Calculated properties

Er2Co2Sn [Cmmm], (061) surface by r²SCAN => work function φ 3.63 eV
ThPSe [P4/nmm, No. 129] by r²SCAN => V/N 23.5 Å³/atom
1T-TiSe2 by vdW-DF-cx => net magnetic moment μ 0.00 μ_B/atom
K2Cu2Te5 [Cmcm, No. 63] by r²SCAN => density 5.20 g/cm^3, energy above the convex hull of competing phases 14 meV/atom, cohesive energy 2.83 eV per atom, D(EF) 0.06 per eV per atom
Fe4CoAl [P4/mmm] by r²SCAN => net magnetic moment μ 2.01 μ_B/atom
ScCo3C [Pm-3m, No. 221] by r²SCAN => density 6.90 g/cm^3, energy above the convex hull of competing phases 85 meV/atom, cohesive energy 5.32 eV per atom, D(EF) 0.45 per eV per atom
chalcopyrite BeGeP2 by r²SCAN => static dielectric constant for point-charge screening 10.7
Ti4Rh3 [R-3] by r²SCAN => mean E_vac for a set of vacancies 0.80 eV
NiCd4In7Sn4As16 [I-4, No. 82] by r2SCAN+rVV10 => formation energy from the elements -0.22 eV per atom
Zr3WN6 [Cmc21, No. 36] by r²SCAN => density 7.19 g/cm^3, energy above the convex hull of competing phases -11 meV/atom, cohesive energy 6.79 eV per atom
Co5Ni7 [P4/mmm, No. 123] by r²SCAN => formation energy from the elements 0.00 eV per atom
spinel MgCr2O4 by r2SCAN+U+rVV10 => calculated smallest valence-to-conduction band separation at the same k-point 3.24 eV [observed: MgCr2O4 (Fd-3m): band gap 3.1 eV (nanostructure)]
Ba2Zn2P3 [C2/m], interstitial Li by r2SCAN+rVV10 (remark: may include the filling of a band) => Li–host binding energy for a single guest atom 0.62 eV, single-Li insertion potential 0.62 V
CeNiGe [P63/mmc, No. 194] by r²SCAN => formation energy from the elements -0.75 eV per atom
SrZnO2 [Pnma, No. 62], lithium interstitial by r²SCAN => relaxation volume of one Li interstitial 14.1 Å³, change in total magnetic moment of the cell on adding one Li atom 0.00 μB
VBr3 [R-3] by r2SCAN+rVV10 => exfoliation energy 13.3 meV/Å^2, non-dispersion part of the exfoliation energy 2.28 meV/Å^2
A15 V3Ni by r2SCAN+rVV10 => calculated bandgap energy 0.00 eV [observed: band gap 0 eV (A15, a metal, no gap)]
TlAg7Cr8Zr8S32 [Fmm2, No. 42] by HSE06 => calculated bandgap energy 0.65 eV
Bi5Ir2O12 [C2/m], compare: mixture by BEEF-vdW against the same mixture relaxed again => reaction energy for formation from competing phases with the BEEF-vdW functional 20 meV/atom
Mg3CdTe4 [P-43m] by HSEsol => formation energy from the elements -0.90 eV per atom
BeSiP2 [I-42d, No. 122], (110)-oriented surface by the study of adsorption in HSE06+D4 (starting from r2SCAN's structures) => HSE06-D4 Ead of O 0.02 eV, HSE06-D4 Ead of S -0.40 eV, HSE06-D4 adsorption energy of O relative to that of S 0.424 eV
ordered Mg0.8Hg0.2Se [I-4m2, No. 119] by HSE06 => calculated smallest valence-to-conduction band separation at the same k-point 2.35 eV
Ag4Ta7(AsF6)F42 [P1, No. 1] by r2SCAN+D4 => V/N 14.3 Å³/atom
Zr3SnC [Cmcm, No. 63] by r2SCAN+rVV10 => bulk modulus 137 GPa